Calculated properties

GGA-PBEsol run on sodium copper bromide Na2CuBr4 in Cmmm finished: atomic volume = 27.4 A^3/atom
r²SCAN run on lanthanum platinum oxide La4PtO8 in Cmmm finished: atomic volume = 14.5 A^3/atom
HSE run on CsRbH2Cl4 in I422, at 1 GPa finished: atomic volume = 27.3 A^3/atom
PET-MAD-S 1.6 (machine-learned potential) run on C14H18Br2At2N2 in P-1 finished: atomic volume = 13.8 A^3/atom
rVV10 run on C18H4F4N4S4 in P-1, at p = 3 GPa finished: atomic volume = 10.6 A^3/atom [measured: C18H4F4N4S4 (P-1) at ambient pressure: volume = 12.15 Å³/atom (93 K, diffraction)]
PBE+U run on La3Co2O7 in Cmcm finished: atomic volume = 13.1 A^3/atom
MEAM (force field) run on Ni3Co2 in C2/c finished: atomic volume = 11.0 A^3/atom
r²SCAN run on intermetallic ScZr3Cu4 in I4/mmm, ordered, space group I4/mmm, 50% unlike pairs finished: atomic volume = 17.2 A^3/atom
PET-OMat-S (machine-learned potential) run on intermetallic RhCu2Al3 in P-3m1 finished: atomic volume = 13.3 A^3/atom
PET-OMat-S (machine-learned potential) run on magnesium beryllium zinc sulfide MgBeZn4S6 in Cm, +2% [100] uniaxial strain finished: atomic volume = 19.8 A^3/atom
r²SCAN run on intermetallic Sr12Ag2AlIn in Cmmm finished: atomic volume = 43.2 A^3/atom
GGA-PBEsol run on intermetallic Co2PtNi in P4/mmm finished: atomic volume = 11.7 A^3/atom
CHGNet 0.3.0+D3(BJ) (machine-learned potential) run on Ga3AlTeSe3 in P3m1, biaxially strained by +0.5% in the (0001) plane finished: atomic volume = 25.1 A^3/atom
r²SCAN run on copper cadmium germanide Cu9Cd2Ge in P4/mmm finished: atomic volume = 13.1 A^3/atom
GGA-PBEsol run on Ta3NbO6 in P-1, -2.4% uniaxial strain along [100] finished: atomic volume = 13.3 A^3/atom
r²SCAN run on silver thallium selenide Ag2TlSe2 in I4/mmm finished: atomic volume = 24.6 A^3/atom